Computed values

| compound | space group | case | measured | theory | remark | result |
|---|---|---|---|---|---|---|
| Cu2SrTe2 | I4/mmm | - | - | r2SCAN | - | direction-averaged hole mass mh (harmonic mean) 0.505 m0 |
| InSnBi | Cm | - | - | r2SCAN | - | V/N 28.5 Å3/atom |
| Hg3SSeTe | P3m1 | - | - | HSE06 | - | calculated bandgap 0.00 eV |
| Cu3Ru5 | P-6m2 | - | - | HSE06 | doubtful: it includes the strain energy of another functional's geometry | enthalpy of formation 0.09 eV atom⁻¹ |
| L12 Co3Ta | - | biaxial ε∥ = -0.75%, (001) plane | - | PET-MAD-S 1.6 (machine-learned potential) | - | lowest q = 0 optical phonon frequency ν_opt (minus sign if imaginary) 175.5 cm⁻¹ |
| SiGeCl4 | Pmn21 | +3% biaxial strain in the (100) plane | - | HISS | - | calculated lowest direct band-gap energy E_dir 3.313 eV |
| Hf2S3 | R-3m | - | - | SCAN+rVV10 | - | electronic density of states near the Fermi level (within about 0.2 eV) 0.268 states/eV per atom |
| MgMoN2 | P63/mmc | +1% uniaxial strain along [0001] | - | DD-r²SCANH | - | calculated bandgap 1.35 eV |
| NbWS2Te2 | P3m1 | - | - | rVV10 | - | electronic density of states near the Fermi level (within about 0.2 eV) 0.655 states/eV per atom; polycrystalline shear modulus in the Voigt-Reuss-Hill approximation 18.92 GPa; Young's modulus (Voigt–Reuss–Hill average) 49.83 GPa; second-order elastic constant C11 138.7 GPa; second-order elastic constant C12 34.57 GPa; second-order elastic constant C13 14.40 GPa |
| SnZnGa2N4 | Pm | - | - | PBEsol | - | polycrystalline shear modulus in the Voigt-Reuss-Hill approximation 82.36 GPa; Young's modulus (Voigt–Reuss–Hill average) 211.7 GPa; Poisson's ratio (Hill) 0.285; longitudinal sound speed in the polycrystalline material 6.563 km/s; transverse acoustic velocity vT in polycrystalline form 3.598 km/s |
| tetragonal diplatinum silicide | - | under +1.8% shear between [110] and [001] | - | optB88-vdW | - | electronic density of states near the Fermi level (within about 0.2 eV) 0.246 states/eV per atom; Fermi-surface average of vF 10.89 10⁵ m/s; energy difference ΔE with respect to the unstrained lattice 0.740 meV per atom; shear stress τ 0.826 GPa |
| MgCN2 | C2/m | - | - | PBEsol | - | V/N 10.8 Å3/atom |
| Pb3In2O5Se | P4/mmm | - | - | PBEsol | without LO-TO splitting | highest phonon wavenumber at q = 0 (without LO–TO splitting) 664 cm⁻¹ |
| NiPdGeSi | Pmc21 | - | - | r2SCAN | - | enthalpy of formation -0.39 eV atom⁻¹ |
| Ag2ScYGe2 | P3m1 | - | - | SevenNet-l3i5 (machine-learned potential) | without LO-TO splitting | highest phonon wavenumber at q = 0 (without LO–TO splitting) 188 cm⁻¹ |
| calcium metavanadate (CaV2O6) | C2/m | ε_[001] = -0.5%, uniaxial | - | PBEsol | - | energy difference ΔE with respect to the unstrained lattice 0.020 meV per atom; uniaxial stress (+ tensile, − compressive) -0.245 GPa |
| Ba3Hf2O7 | I4/mmm | - | - | HSE06 | - | calculated lowest direct band-gap energy E_dir 5.276 eV |
| ZnCd3O4 | P-43m | biaxial ε∥ = +0.5%, (110) plane | - | PBEsol | without LO-TO splitting | highest phonon wavenumber at q = 0 (without LO–TO splitting) 490 cm⁻¹ |
| RbLi2ScAs2 | P-3m1 | - | - | SG4 | - | direction-averaged hole mass mh (harmonic mean) 0.416 m0; polycrystalline shear modulus in the Voigt-Reuss-Hill approximation 24.17 GPa; Young's modulus (Voigt–Reuss–Hill average) 59.07 GPa; second-order elastic constant C11 86.36 GPa; second-order elastic constant C12 15.81 GPa |
| Sc3Se2S | Cmcm | - | - | HSE06 | - | electronic density of states near the Fermi level (within about 0.4 eV) 0.436 states/eV per atom; largest normal-mode wavenumber at the simulation cell's Brillouin-zone center 298.9 cm⁻¹; enthalpy of mixing ΔH_mix from the P63/mmc end members ScS and ScSe 8.213 meV per atom |
| Ge5Sn | P3m1 | - | - | PBEsol | - | electronic density of states near the Fermi level (within about 0.2 eV) 0.058 states/eV per atom |
| Hg2GeTe4 | I-4 | - | hole mass 0.21 m_e (polycrystal, 323 K, density-of-states mass from Seebeck and Hall data) | r²SCAN+SOC | doubtful: the gap is so narrow that the bands may be inverted | direction-averaged hole mass mh (harmonic mean) 0.071 m0 |
| Al2Cd3ZnSr2Si2 | C2 | - | - | PBEsol | - | enthalpy of formation -0.28 eV atom⁻¹ |
| RbLiH2Cl4 | I422 | - | - | r2SCAN | - | V/N 22.6 Å3/atom |
| AlZnBO4 | I-4 | - | - | r2SCAN | without LO-TO splitting | highest phonon wavenumber at q = 0 (without LO–TO splitting) 936 cm⁻¹ |
| TiW3 | Pm-3n | - | - | PBEsol | - | electronic density of states near the Fermi level (within about 0.2 eV) 1.042 states/eV per atom |
| Cu2Al3 | P-3m1 | +1.2% shear strain between [11-20] and [0001] | - | PET-OMat-S (machine-learned potential) | - | lowest q = 0 optical phonon frequency ν_opt (minus sign if imaginary) 117.2 cm⁻¹ |
| K4ZnSb2 | R-3m | - | - | PBEsol | - | electron band mass 0.23 m0 |
| Al4Ga3As7 | I-4m2 | - | - | PET-MAD-S 1.6+D3(BJ) (machine-learned potential) | - | polycrystalline shear modulus in the Voigt-Reuss-Hill approximation 40.36 GPa; Young's modulus (Voigt–Reuss–Hill average) 101.2 GPa; second-order elastic constant C11 130.2 GPa; second-order elastic constant C12 24.31 GPa; second-order elastic constant C13 50.44 GPa; second-order elastic constant C33 104.2 GPa |
| TlNaSeTe | I212121 | same cell size and shape as NaInSeTe | - | r2SCAN | without LO-TO splitting | highest phonon wavenumber at q = 0 (without LO–TO splitting) 207 cm⁻¹ |
| Bi4Sr3BaCs4 | I-42m | - | - | PBE0+SOC | - | calculated bandgap 1.40 eV |
| D019 Ir3W | - | - | - | OFR2 | doubtful | electronic density of states near the Fermi level (within about 0.2 eV) 0.607 states/eV per atom |